At the GLLB-SC level, Ba3SrF8 [Pm-3m] shows a CBM effective mass of 0.71 m_0.

According to PET-OMAD-S (machine-learned potential), CdHgS2 [R3m] has a mean atomic volume of 25.0 A^3/atom.

At the GGA-PBEsol level, SrPd2P2 [I4/mmm] (remark: without LO-TO splitting) shows a highest-frequency Γ mode without LO–TO splitting of 371 1/cm.

At the GGA-PBEsol level, zinc-blende ZnO (+2% [001] uniaxial strain, lateral dimensions fixed) shows a ΔE vs. the undeformed cell of 1.624 meV/atom and a longitudinal stress in uniaxial tension (+) or compression (−) of 3.431 GPa.

According to LDA, ε-ZrH2 [I4/mmm] has a mean atomic volume of 8.8 A^3/atom. As measured, ZrH2 (I4/mmm) has a volume of 9.13 Å³/atom (diffraction).

At the LDA level, ordered Sc0.5Ga0.5N [R-3m] shows a mean atomic volume of 10.0 A^3/atom.

According to PET-OMAD-S (machine-learned potential), ZrHf2C3 [Immm] has a mean atomic volume of 12.4 A^3/atom.

At the GGA-PBEsol level, rock-salt ZrN [Fm-3m] shows a mean atomic volume of 11.8 A^3/atom. As measured, it has a volume of 11.99 Å³/atom (diffraction).

According to GGA-PBEsol, rock-salt BaTe (under biaxial strain of +1% in the (001) plane) has a hole eff. mass (directional harmonic avg.) of 0.359 m_0, an arithmetic mean of the Voigt and Reuss shear moduli of 17.51 GPa, a Hill Young's modulus E_H of 43.91 GPa, a ΔE vs. the undeformed cell of 1.752 meV/atom and a direction-averaged in-plane stress σ_ip (positive for tension) of 0.801 GPa.

According to GGA-PBEsol, B1 NaCl (under an applied pressure of 6 GPa) (remark: without LO-TO splitting) has a highest-frequency Γ mode without LO–TO splitting of 242 1/cm. As measured, NaCl (Fm-3m) has a highest zone-centre phonon of 164 cm⁻¹ (film, far-infrared transmission).

At the GGA-PBEsol level, AlB2P2As [I-4m2] shows a v_t (polycrystal) of 5.079 km/s and a Θ_D (elastic) of 678.1 K.

According to mBJ, ordered Ga0.25Al0.75N [P3m1] has a hole eff. mass (directional harmonic avg.) of 0.801 m_0.

According to PET-OMat-S (machine-learned potential), InBN2 [P-4m2] has a formation enthalpy of 0.01 eV per atom.

According to GGA-PBEsol, VNbC [I-4m2] has a near-Fermi-level density of states (DOS, window half-width ≈ 0.2 eV) of 0.872 states/eV per atom, an arithmetic mean of the Voigt and Reuss shear moduli of 71.50 GPa, a Hill Young's modulus E_H of 192.1 GPa, a c11 of 405.2 GPa, a c12 of 169.5 GPa and a c13 of 121.3 GPa.

According to MACE-MPA-0 (machine-learned potential), RbNa2 [P-3m1] has a mean atomic volume of 53.0 A^3/atom.

At the GGA-PBEsol level, ordered Zn0.25Cd0.75Se [P-43m] shows a compression modulus of 55 GPa.

According to GGA-PBE, fcc Ca [Fm-3m] (+2% biaxial strain in the (111) plane, other dimensions held) has a product of resistivity and electron mean free path along the c direction of 13.41 10⁻¹⁶ Ω m², a ΔE vs. the undeformed cell of 5.051 meV/atom and a direction-averaged in-plane stress σ_ip (positive for tension) of 1.020 GPa.

According to PET-OMAD-S (machine-learned potential), CaBe2As2 [P-3m1] has a c44 of 37.02 GPa, a ν_VRH of 0.230, a longitudinal sound velocity v_l (polycrystalline) of 5.812 km/s, a v_t (polycrystal) of 3.444 km/s and a Θ_D (elastic) of 439.4 K.

At the GGA-PBE level, RuIr [P4/mmm] shows a formation enthalpy of -0.03 eV per atom.

According to GFN1-xTB (tight binding), 3C-SiC [F-43m] (at 20 GPa) has a mean atomic volume of 10.4 A^3/atom. Measurements on SiC (F-43m) at ambient pressure find a volume of 10.35 Å³/atom (diffraction).

At the GGA-PBE level, ScGaAlN3 [P3m1] shows a hole eff. mass (directional harmonic avg.) of 0.707 m_0.

According to GGA-PBE, L11 NiCu [R-3m] (remark: doubtful) has a near-Fermi-level density of states (DOS, window half-width ≈ 0.2 eV) of 0.850 states/eV per atom and an unscreened plasma frequency along c of 4.596 eV.

At the GGA-PBEsol level, cubic SrF2 (under biaxial strain of -1.5% in the (110) plane) shows a mean atomic volume of 15.7 A^3/atom. Measurements on unstrained SrF2 (Fm-3m) find a volume of 15.54 Å³/atom (diffraction).

According to GGA-PBEsol, La2Se3 [P-3m1] (remark: without LO-TO splitting) has a highest-frequency Γ mode without LO–TO splitting of 175 1/cm.

According to GGA-PBEsol, wurtzite BeO [P63mc] has a mean atomic volume of 6.9 A^3/atom. Experiment gives it a volume of 6.90 Å³/atom (diffraction).

At the GGA-PBEsol level, VFeSb [F-43m] (using the NbFeSb cell parameters) shows a max. atomic spin moment m_s of 0.000 μ_B.

According to LDA, chalcopyrite LiGaTe2 [I-42d] has a mean atomic volume of 28.2 A^3/atom.

According to PET-OMAD-S (machine-learned potential), ordered Hf0.5Zr0.5N [P-6m2] has a c44 of 140.3 GPa, a ν_VRH of 0.239, a longitudinal sound velocity v_l (polycrystalline) of 6.371 km/s, a v_t (polycrystal) of 3.732 km/s and a Θ_D (elastic) of 545.3 K.

According to CHGNet 0.3.0 (machine-learned potential), α-Zr2N2S (under biaxial strain of +1.5% in the (0001) plane) has a mean atomic volume of 15.2 A^3/atom. Measurements on unstrained Zr2N2S (P-3m1) find a volume of 14.43 Å³/atom (diffraction).

According to PBEsol+D3(BJ)+SOC, CdZnS2 [P-4m2] (at 1 GPa) has a hole eff. mass (directional harmonic avg.) of 0.350 m_0.

At the GGA-PBEsol level, IrCu [P4/mmm] shows a density ρ of 16.50 g/cc, a mean nearest-neighbour distance of 2.618 Å, a unit cell dimension a of 2.657 Å, a lattice constant c of 3.647 Å and a mean bond length between the Ir site and its 12 nearest neighbours of 2.631 Å.

According to PET-OMAD-S (machine-learned potential), chalcopyrite AgInTe2 has a compression modulus of 40 GPa. In experiments on it, the bulk modulus is 29.6 GPa (chalcopyrite).